Simulation summary

- K2Ca2BiAs (P4mm): r²SCAN (remark: doubtful) hole effective mass (harmonic mean over directions) 1.861 mₑ
- NbAuAl (P6̄m2): LDA theoretical E_gap 0.00 eV
- Fe5Al4Si (P4/mmm): vdW-DF-cx magnetization M 0.25 μB per atom
- HfPdSi (P6̄m2): HSE06 volume 16.2 Å3/atom; vs measured: HfPdSi (Pnma): volume 16.05 Å³/atom (diffraction)
- Ti₂WNi (Fm3̄m): r²SCAN electron-phonon coupling parameter 0.134, electron mean free path at room temperature 13.29 nm
- Na₂HgS₂ (I4/mmm): GGA-PBEsol total (electronic + ionic) dielectric constant 7.1
- Cr5Ta (P6/mmm): PET-OMat-S (machine-learned potential) volume 13.3 Å3/atom
- InLaCuGa₂ (I4̄m2): r²SCAN volume 20.6 Å3/atom
- BaZnGe (P63/mmc): BEEF-vdW volume 28.7 Å3/atom; vs measured: volume 27.68 Å³/atom (diffraction)
- Ga3AlN3As (P3m1), +3.6% shear strain between [1-100] and [11-20]: r²SCAN+SOC electronic density of states near the Fermi level (within about 0.2 eV) 0.095 states/eV per atom, shearing stress (τ) 2.652 GPa
- Sn₂Ge₂SSe₃ (R3m): AM05 (remark: doubtful: it includes the strain energy of another functional's geometry) E_f -0.33 eV per atom
- Nb₃Co₄Zn (R3̄m): MACE-MPA-0 (machine-learned potential) (remark: without LO-TO splitting) maximum zone-center phonon frequency (no LO-TO splitting) 230 cm^-1
- InSiS₃ (P3̄1m): rVV10 E_f -0.69 eV per atom
- Pb2SnSSe2 (Imm2): AM05 volume 26.9 Å3/atom
- HfMoSi2C4 (P3m1), -1% biaxial strain in the (0001) plane: r²SCAN (remark: doubtful: the average over energy may be far from the value at the Fermi level itself, and can even change the other way) electronic density of states near the Fermi level (within about 0.2 eV) 0.391 states/eV per atom
- AgAu₃Al₄ (I4mm): r²SCAN (remark: doubtful: the cell and its end members may not have kept one structure) excess enthalpy over a mechanical mixture of P4/nmm AuAl and P4/nmm AgAl 9.848 meV atom⁻¹
- Ca₂CdC₃N₆ (C2/m): rSCAN (remark: doubtful: it includes the strain energy of another functional's geometry) excess enthalpy over a mechanical mixture of R3̄m CdCN₂ and R3̄m CaCN₂ 0.808 meV atom⁻¹
- BaYF₅ (P4/mmm), -2.25% biaxial strain in the (001) plane, other dimensions held: r²SCAN strain energy 12.05 meV atom⁻¹, direction-averaged in-plane stress σip (positive for tension) -6.416 GPa
- TiRuAuPt (Pmmm): GGA-PBEsol Voigt-Reuss-Hill Poisson ratio ν_VRH 0.286, longitudinal wave velocity of the polycrystalline aggregate 5.187 km/s, transverse acoustic velocity vT in polycrystalline form 2.838 km/s, ΘD (elastic) 383.7 K
- K₂GaScO₄ (P2/m): HISS+SOC average electron effective mass 0.40 mₑ
- Mg2GeZnO4 (Pmm2): optB88-vdW theoretical minimum direct band gap 2.193 eV
- RuMo₃C₂N₂ (P3̄m1): MACE-MPA-0 (machine-learned potential) (remark: without LO-TO splitting) maximum zone-center phonon frequency (no LO-TO splitting) 546 cm^-1
- Ag4Al3 (Immm): GGA-PBEsol electronic density of states near the Fermi level (within about 0.2 eV) 0.267 states/eV per atom
- Sc₃Ru₂Cu (Cmmm): PET-OMat-S (machine-learned potential) (remark: without LO-TO splitting) maximum zone-center phonon frequency (no LO-TO splitting) 248 cm^-1
- PbBe₄SSe₄ (I4̄m2): PET-MAD-S 1.6 (machine-learned potential) E_f -0.79 eV per atom
- AgNaCdSiS₄ (I4̄): MACE-MPA-0 (machine-learned potential) lowest zone-center optical phonon frequency (negative if imaginary) 42.81 cm^-1
- MgRhZn (I4mm): HSE06 theoretical E_gap 0.00 eV
- Cs4Pt2S2TeSe (Cm): r²SCAN length of lattice vector a 8.764 Å, b 10.81 Å, unit-cell parameter c 7.634 Å, ρ 6.096 g/cc, average nearest-neighbor distance ⟨dNN⟩ 2.893 Å, β angle of the conventional unit cell 116.0 degrees
- ordered Hg₀.₂Zn₀.₈Te (R3m), +1.5% uniaxial strain along [1-100]: HSE06 volume 30.4 Å3/atom
- LaPd₄Zn (Cmmm): TM theoretical E_gap 0.00 eV
- Mg₃Zn₂STe₄ (Cm): HSE06 E_f -0.94 eV per atom
- Ba₃BPO₃ (P6₃/mmc): mTASK theoretical E_gap 2.96 eV